First-principles data

| Crystal | Symmetry | Method | Remark | E_form [eV per atom] | experimental value |
|---|---|---|---|---|---|
| AlB₅N₄P₂ | Cm | LDA | doubtful: it includes the strain energy of another functional's geometry | -0.6 | - |
| silicon(IV) oxide | I4₁/amd | LDA | - | -3.1 | SiO2 (P3221): formation enthalpy = -910.6 kJ/mol, or -3.146 eV/atom (298.15 K, CODATA key value) |
| Al₆AuCuHf₄ | C2/m | MACE-MPA-0 (machine-learned potential) | - | -0.5 | - |
| MoS₂Se₂Ta | P6̄m2 | PBE+D3(BJ) | - | -0.9 | - |
| 15R-zinc monosulfide | R3m | WC | - | -0.8 | ZnS (β, F-43m): formation enthalpy = -203 kJ/mol |
| Ti3CoAl2C | Fd-3m | GGA-PBE | - | -0.6 | - |
| MgCdS2 | R-3m | PBE+D3(BJ) | - | -1.1 | - |
| NbVC2 | P4/mmm | AM05 | doubtful: it includes the strain energy of another functional's geometry | -0.5 | - |
| NbP₄Ta₃ | P3m1 | r²SCAN | - | -0.2 | - |
| Ga₂In₂SeTe₃ | Fmm2 | r²SCAN | doubtful: it includes the strain energy of another functional's geometry | -0.4 | - |
| AsB₂N | C2/m | PET-OMat-S (machine-learned potential) | doubtful: it includes the strain energy of another functional's geometry | 0.0 | - |
| Ru₂TaW | Pmmm | PET-OMat-S (machine-learned potential) | - | -0.1 | - |